Simulation summary

| crystal | symmetry | system | theory | remark | total magnetic moment per atom [μB per atom] | lab value |
|---|---|---|---|---|---|---|
| TaTiCo6 | Pmm2 | - | PBEsol | - | 0.56 | - |
| Rb2UBr6 | Fm-3m | +4.5% biaxial strain in the (001) plane | r2SCAN | - | 0.22 | - |
| Fe3As2O8 | P-1 | (001)-plane biaxial strain: +2%, cell clamped out of plane | HISS | - | 0.92 | - |
| Ti2FeAuCo2Al2 | P-4m2 | - | r2SCAN | not the ground state; doubtful: the cell isn't fully relaxed | 0.25 | - |
| CdCoO2 | P4/mmm | - | rSCAN | - | 0.75 | - |
| CrAg5 | C2/m | - | LAK | - | 0.00 | - |
| low-temperature orthorhombic La2NiO4 | - | - | r2SCAN | - | 0.29 | - |
| FePd3B4 | Pmm2 | uud state | r2SCAN+SOC | - | 0.07 | - |
| Cs2CrF4 | I4/mmm | - | LDA | not the ground state | 0.00 | - |
| U2CoS5 | C2/c | - | MS-PBEl | - | 0.62 | - |
| NaRuO3 | P21/m | - | r2SCAN | - | 0.20 | - |
| Fe2AlB2 MAB phase | - | ferromagnetic alignment | MS-B86bl | - | 0.58 | Fe2AlB2 (orthorhombic Fe2AlB2 type, Cmmm): saturation moment per atom = 0.5 μB (powder, SQUID magnetometry) |
| Na2MoOCl5 | I4mm | - | PBEsol | - | 0.11 | - |
| CaFeIrGe2 | I-4m2 | -0.75% isotropic strain within the (100) plane | r2SCAN | - | 0.54 | - |
| GdZnGa | P63/mmc | - | r2SCAN | - | 2.46 | - |
| MnFe2Pt2Pd5 | P4mm | -2.4% isotropic strain within the (001) plane | PBEsol | doubtful | 1.15 | - |
| HfTiVTe6 | P3m1 | -0.8% isotropic strain within the (0001) plane | rev-vdW-DF2 | - | 0.13 | - |
| NbRu2Fe | P4/mmm | - | PBEsol+SOC | - | 1.02 | - |
| Mn5PtCo6 | Cmmm | - | mBEEF | - | 2.28 | - |
| CePt | Pm-3m | - | PBEsol | - | 0.38 | - |
| La2NiGaO6 | C2/m | ferromagnetic configuration | GAM | - | 0.10 | - |
| Mn3PtN | P-4m2 | - | mBEEF | - | 0.00 | - |
| Co2Pt3Ni2 | I4mm | +1.2% uniaxial strain along [110] | HSE06 | - | 1.00 | - |
| NaMnBi | P4/nmm | - | TPSSh | - | 0.00 | - |
| CuNiO2 | R-3m | - | r2SCAN+SOC | - | 0.25 | - |
| Fe2Co2Al3Si | P4/mmm | ordering with P4/mmm symmetry, 17% of pairs unlike | PBEsol | doubtful | 0.04 | - |
| Ta5Fe | P4/mmm | - | PBEsol | - | 0.06 | - |
| Ag2MnSiS4 | I-42m | ferromagnetic alignment | B3LYP | - | 0.62 | - |
| MnPd2PtNi4 | P4/mmm | - | LDA | - | 0.66 | - |
| Li2PbMnCl6 | P-1 | spins parallel | LDA | - | 0.50 | - |
| MnCo2Pt8 | C2/m | at the lattice parameters of MnCo2Ni8 | PBEsol | doubtful | 0.39 | - |
| Ti2WPt3 | P3m1 | P = 12 GPa | PBEsol | - | 0.06 | - |